{"formula": "rhombohedral Al4P3N", "sg": "No. 160", "xc": "hybrid DFT (HSE06)", "calculated lowest direct bandgap [eV]": 1.219, "hole eff. mass (directional harmonic avg.) [m0]": 0.390}
{"formula": "LaZn3Al", "sg": "I4mm", "xc": "hybrid DFT (HSE06)", "near-Fermi-level density of states (DOS, window half-width ≈ 0.2 eV) [states/eV per atom]": 0.346}
{"formula": "PbSi4C", "sg": "Imm2", "case": "-2.4% uniaxial strain along [010]", "xc": "r²SCAN+SOC", "volume per atom [Å3/atom]": 19.0}
{"formula": "tetragonal ordered CoNiGe0.5Si0.5", "sg": "No. 99", "xc": "DFT (r2SCAN)", "enthalpy of formation [eV per atom]": -0.17}
{"formula": "tetragonal V8Pd intermetallic", "sg": "No. 139", "case": "at 1.5 GPa", "xc": "HISS", "volume per atom [Å3/atom]": 12.9}
{"formula": "V2AlC", "sg": "R3m", "xc": "DFT-PBEsol", "compression modulus [GPa]": 183, "experimental value": "V2AlC (P63/mmc): bulk modulus = 201 GPa (powder, synchrotron X-ray diffraction in diamond-anvil cell)"}
{"formula": "tetragonal B2PSb", "sg": "No. 115", "case": "+3.38% shear strain between [110] and [001]", "xc": "DFT (LDA)", "elastic strain energy [meV/atom]": 6.734, "shear stress σs [GPa]": 4.510}
{"formula": "cubic Sr4Ga6O12Te", "sg": "No. 217", "case": "on the lattice of Sr4Al6O12Te", "xc": "DFT-PBEsol", "remark": "without LO-TO splitting", "highest optical phonon frequency at Γ [cm⁻¹]": 845}
{"formula": "Nb4Ta3Mo2", "sg": "P-3m1", "xc": "MACE-MPA-0 (machine-learned potential)", "remark": "without LO-TO splitting", "highest optical phonon frequency at Γ [cm⁻¹]": 212}
{"formula": "tetragonal nickel palladium silicide NiPdSi4", "sg": "No. 123", "xc": "MS0", "volume per atom [Å3/atom]": 14.5}
{"formula": "tetragonal barium tin oxide Ba4Sn3O10", "sg": "No. 139", "xc": "rigid-ion Morse (force field)", "wavenumber of the lowest-lying optical phonon at the Brillouin zone centre (negative if imaginary) [cm⁻¹]": 51.31}
{"formula": "Pb2ZnS3", "sg": "Cmcm", "xc": "TPSSh", "calculated band gap Eg [eV]": 1.24}
{"formula": "Pb2MgS2Se", "sg": "P-3m1", "xc": "DFT (r2SCAN)", "wavenumber of the lowest-lying optical phonon at the Brillouin zone centre (negative if imaginary) [cm⁻¹]": 47.10, "directionally averaged lattice thermal conductivity κL at 300 K [W m-1 K-1]": 0.872, "lattice thermal conductivity perpendicular to the c axis at 300 K [W m-1 K-1]": 0.858, "lattice contribution to the c-axis thermal conductivity at 300 K [W m-1 K-1]": 0.900, "isotropic average of the lattice thermal conductivity tensor at 300 K in the absence of isotopic disorder [W m-1 K-1]": 0.873}
{"formula": "anatase-type zirconia", "case": "at 8 GPa", "xc": "DFT-PBEsol", "volume per atom [Å3/atom]": 13.6, "experimental value": "ZrO2 (P21/c) at ambient pressure: volume = 11.88 Å³/atom (diffraction)"}
{"formula": "tetragonal ordered InAs0.5P0.25Sb0.25", "sg": "No. 82", "case": "+1% biaxial strain in the (001) plane", "xc": "r²SCAN+D4", "elastic strain energy [meV/atom]": 1.377, "average in-plane normal stress (+ tensile, − compressive) [GPa]": 0.751}
{"formula": "MgSnP2", "sg": "I-42d", "xc": "PET-OMAD-S (machine-learned potential)", "VRH shear modulus G [GPa]": 25.72, "aggregate Young's modulus Y (VRH) [GPa]": 67.24, "C11 [GPa]": 79.82, "C12 [GPa]": 45.91, "C13 [GPa]": 48.21, "C33 [GPa]": 79.01}
{"formula": "tetragonal barium peroxide", "case": "-4.5% biaxial strain in the (110) plane", "xc": "DFT-PBEsol", "volume per atom [Å3/atom]": 15.0, "experimental value": "unstrained BaO2 (I4/mmm): volume = 16.52 Å³/atom (diffraction)"}
{"formula": "rhombohedral ordered Ga0.2Al0.8N", "sg": "No. 160", "xc": "DFT (r2SCAN)", "directionally averaged lattice thermal conductivity κL at 300 K [W m-1 K-1]": 137.9, "lattice thermal conductivity perpendicular to the c axis at 300 K [W m-1 K-1]": 175.2, "isotropic average of the lattice thermal conductivity tensor at 300 K in the absence of isotopic disorder [W m-1 K-1]": 143.2}
{"formula": "rhombohedral ZnAlSbTe", "sg": "No. 160", "xc": "DFT (r2SCAN)", "calculated band gap Eg [eV]": 1.62}
{"formula": "tetragonal Mg2TiGa intermetallic", "sg": "No. 123", "xc": "DFT-PBEsol", "remark": "without LO-TO splitting", "highest optical phonon frequency at Γ [cm⁻¹]": 336}
{"formula": "trigonal ordered In0.5Ga0.5Bi", "sg": "No. 156", "xc": "mBEEF", "near-Fermi-level density of states (DOS, window half-width ≈ 0.2 eV) [states/eV per atom]": 0.085}
{"formula": "tetragonal CaAgIn intermetallic", "sg": "No. 139", "xc": "DFT (r2SCAN)", "ab-plane electron-phonon resistivity at 300 K [μΩ-cm]": 11.29, "ρc (phonon-limited, 300 K) [μΩ-cm]": 99.23, "λep": 0.333, "electron mean free path λ (300 K) [nm]": 13.60}
{"formula": "Ni2AlSi", "sg": "Fm-3m", "case": "on the lattice of Ru2AlSi", "xc": "TM", "near-Fermi-level density of states (DOS, window half-width ≈ 0.2 eV) [states/eV per atom]": 0.349, "⟨vF⟩ [10⁵ m/s]": 7.117, "maximum local spin moment [μB]": 0.000}
{"formula": "rhombohedral InAl3BP5", "sg": "No. 160", "case": "on the lattice of InAl3BAs5", "xc": "optB88-vdW", "calculated band gap Eg [eV]": 0.21}